Task: estimate the PBE+U result for Al₄GaGd in P6₃22.
Answer: volume 19.0 Å³/atom

Q: What does GGA-PBEsol give for VFe2Al in Fm-3m?
A: The volume is 11.2 Å³/atom.

Q: What does MACE-MPA-0 (machine-learned potential) give for GeTiO4 in P21/c?
A: The volume is 10.2 Å³/atom.

Q: What does BLYP give for Cu₂SSe in P3m1 ((0001) in-plane biaxial strain of -0.75%)?
A: The volume is 19.9 Å³/atom.

Task: estimate the PET-OMat-S (machine-learned potential) result for InAgO in Cmme (at 15 GPa) (remark: doubtful: it relaxed to a cell whose proportions differ from the given one's by over 8%).
Answer: volume 15.5 Å³/atom

Task: estimate the revPBE result for tungsten.
Answer: volume 16.4 Å³/atom
As measured, it has a volume of 15.85 Å³/atom (298 K, diffraction).

Q: What does GGA-PBEsol give for HfTiSi2 in P21/m (-2.4% uniaxial strain along [001])?
A: The volume is 15.5 Å³/atom.

Q: What does optB86b-vdW give for Cs4CdAsP in R3m?
A: The volume is 45.3 Å³/atom.